1. cubic FeCoPd₂ [F-43m]: PBEsol density of states within about 0.2 eV of the Fermi level 1.046 states/eV per atom, mean Fermi velocity 2.553 10⁵ m/s, spin polarisation near the Fermi level -68.51 %, largest spin moment on one atom 3.049 μB
2. monoclinic HfZrTi₂Si₂Ge₂ [Pm], -3% biaxial strain in (100), no Poisson relaxation: PBE density of states within about 0.4 eV of the Fermi level 0.365 states/eV per atom, energy relative to the unstrained cell 33.66 meV/atom, mean in-plane stress, positive in tension -11.26 GPa
3. tetragonal ScTaPd₆ [P4/mmm], -1.5% uniaxial deformation along [110]: PET-OMat-S (machine-learned potential) energy relative to the unstrained cell 2.555 meV/atom, uniaxial stress, positive in tension -3.633 GPa
4. orthorhombic CuGaO₂ [Pna2₁]: HSE06 calculated band gap 1.3 eV [experiment: band gap 1.47 eV (powder, diffuse reflectance absorption edge)]